DFT results

With DFT (PBE), we obtain for a neutral C vacancy (next to 1 Si and 3 Ta) in TaSiC2 (P63mc) (32-atom cell) a density of electronic states g(E) within roughly 0.4 eV on either side of the Fermi level of 0.353 states/eV per atom. Calculations on Ge substituting for Al in YAl2 (Fd-3m) (1 in 16) with DFT-LDA yield a substitution energy of -0.19 eV. Calculations on a ZnO(10-10) slab (film thickness 11.4 Å) with DFT (PBE) yield an ionization potential (IP) of 5.81 eV. As measured, it has an ionisation energy of 7.82 eV ((10-10) face). Calculations on the (001) surface of TiGeSi (C2/c) (8.6 Å film) with DFT (PBEsol) yield an electron work function of 3.88 eV. Calculations on Bi substituting for Te in HgZnTe2 (P-4m2) (6.25% Bi) with DFT (PBEsol) yield a calculated electronic gap between occupied and empty levels of 0.000 eV. With HSE06@PBE, we obtain for a Nowotny–Juza LiMgAs(110) slab (film thickness 8.8 Å) a calculated band gap Eg of 2.16 eV. With r2SCAN meta-GGA, we obtain for a neutral vacant Si site (next to 1 Ge, 1 Mo, 4 Si and 4 W) in tetragonal WMoGeSi3 (P4mm, #99) (24-atom supercell) a density of electronic states g(E) within roughly 0.4 eV on either side of the Fermi level of 0.312 states/eV per atom. Calculations on a neutral vacant Sn site (site 1 of 3) in orthorhombic Sn3GeO8 (Pmmm, #47) (24-atom host supercell, chemical potentials taken from the elemental phases) with DFT (PBEsol) yield a formation enthalpy of 11.69 eV. With DFT (PBE), we obtain for a monoclinic PdNi3GeSi(010) slab (P2_1/m, #11) (film thickness 3.8 Å) an average nearest-neighbour interatomic distance of 2.326 angstrom, an extent of the slab's atomic coordinates along the surface normal of 2.655 angstrom and a minimum interatomic distance of 2.298 angstrom. With DFT (PBEsol), we obtain for an orthorhombic CoB(100) slab (Pnma, #62) (film thickness 7.6 Å) a density of electronic states g(E) within roughly 0.2 eV on either side of the Fermi level of 0.665 states/eV per atom. With PBE+D3(BJ), we obtain for a sheet of TaSnSe4 (P2/m) (3 layers) an electron work function of 5.29 eV. With DFT (PBE), we obtain for a tetragonal GaAl4P5(100) slab (I-4, #82) (film thickness 13.0 Å) (remark: doubtful: it includes the strain energy of another functional's geometry) a surface formation energy of 1.50 J m⁻².